Computed values

According to DFT (r2SCAN), K3YSi2O7 (P63/mcm) has a theoretical bandgap of 4.29 eV.

According to r2SCAN+rVV10, MgHg2CdTe4 (No. 121) has a theoretical bandgap of 0.72 eV.

According to hybrid DFT (HSE06), Cd2SiCAs4 (No. 82) has a theoretical bandgap of 1.13 eV.

At the hybrid DFT (HSE06) level, Sc8OsCu2 (No. 12) shows a theoretical bandgap of 0.00 eV.

According to DFT (r2SCAN), NaTa2C3 (No. 164) has a theoretical bandgap of 0.00 eV.

According to hybrid DFT (HSE06), SrIr2O6 (No. 162) has a theoretical bandgap of 1.35 eV.

According to DFT (r2SCAN), Y16Hf15SbO56 (No. 166) has a theoretical bandgap of 0.00 eV.

According to DFT (r2SCAN), Mo5AlGe2 (No. 140) has a theoretical bandgap of 0.00 eV.

According to hybrid DFT (HSE06), GaAlN2 (No. 33) has a theoretical bandgap of 4.44 eV.

At the hybrid DFT (HSE06) level, wurtzite-derived Zn2SbN3 (Cmc21) shows a theoretical bandgap of 1.51 eV. In experiments on Zn2SbN3 (alloy, P63mc), the band gap is 1.55 eV (film, 4.25 K, near-band-edge photoluminescence).

At the hybrid DFT (HSE06) level, BaNd2ZnO5 (No. 140) (remark: 4f levels left out) shows a theoretical bandgap of 4.51 eV.

At the hybrid DFT (HSE06) level, orthorhombic DyAlO3 (remark: 4f levels left out) shows a theoretical bandgap of 7.45 eV.

According to DFT (r2SCAN), BaMg2Cu (Cmcm) has a theoretical bandgap of 0.00 eV.

According to GW (G0W0@r2SCAN), β-Ga2Se3 (start: r²SCAN) has a theoretical bandgap of 2.49 eV. Experimentally, it has a band gap of 1.98 eV (β, 300 K, indirect, optical absorption).

At the hybrid DFT (HSE06) level, Nd6Ge3Se14 (No. 143) (remark: 4f levels left out) shows a theoretical bandgap of 1.74 eV.

According to hybrid DFT (HSE06), Mg7MoBe8Si16P32 (I-4) has a theoretical bandgap of 1.02 eV.

At the DFT (r2SCAN) level, La4Bi2Te (No. 122) shows a theoretical bandgap of 0.00 eV.

According to DD-r2SCANH with spin-orbit coupling, Y3CuGeSe7 (No. 173) has a theoretical bandgap of 2.08 eV.

According to hybrid DFT (HSE06), In31TaS32 (No. 8) has a theoretical bandgap of 0.88 eV.

According to DD-RSH-CAM with spin-orbit coupling, K2CdSnO4 (No. 5) has a theoretical bandgap of 4.93 eV.

At the hybrid DFT (HSE06) level, SrCa3O4 (Pm-3m) shows a theoretical bandgap of 5.02 eV.

According to r2SCAN+rVV10, Nd2CdSb4 (No. 115) (remark: 4f levels left out) has a theoretical bandgap of 0.00 eV.

At the hybrid DFT (HSE06) level, Y4SnN3 (P63/mmc) shows a theoretical bandgap of 0.00 eV.

At the DD-r2SCANH with spin-orbit coupling level, BaCuSeF (No. 129) shows a theoretical bandgap of 2.92 eV. In experiments on it, the band gap is 3.0 eV (optical measurement).